Formula & Space group & System & Functional & Computed band gap E$_{g}$ [eV] & expt. \\
\hline
ScGa$_{2}$AlO$_{6}$ & P4/mmm & - & PBEsol & 0.00 & - \\
CaBaTi$_{2}$O$_{6}$ & P4mm & - & LDA (VWN) & 1.72 & - \\
Sc$_{2}$GaAlO$_{6}$ & R3 & - & HSE06 & 6.38 & - \\
CoGa3 & P42/mnm & -1.5% uniaxial strain along [001], other dimensions held & PBEsol & 0.00 & unstrained CoGa3 (tetragonal, P42/mnm): band gap = 0 eV (a metal, no gap) \\
In6P2NAs3 & P31m & - & HSE06+D3(BJ) & 0.00 & - \\
YNbO$_{4}$ & P$\bar{4}$m2 & P = 4 GPa & GW (G₀W₀@PBE) & 2.76 & YNbO4 (C2/c) at ambient pressure: optical gap = 4.3 eV (luminescence excitation spectrum) \\
HfWO4 & P21 & - & TPSS & 0.15 & - \\
WSSe & P-3m1 & +1.2% biaxial strain in the (0001) plane & HSE06@PBE & 1.15 & WSSe (P3m1): optical gap = 1.84 eV (film, 1 layer, photoluminescence band centre) \\
4H-Ge & - & biaxially strained by -4.5% in the (0001) plane, cell otherwise fixed & PBEsol & 0.00 & - \\
AgMg$_{2}$GaSe$_{4}$ & Pmn2$_{1}$ & (010) plane strained biaxially by +1.2% & HSE06@PBE & 2.40 & - \\
GeSi2N4 & R3m & at 7.5 GPa & GFN1-xTB (tight binding) & 3.06 & - \\
ZrWN$_{2}$ & P$\bar{6}$m2 & - & SCAN & 0.00 & - \\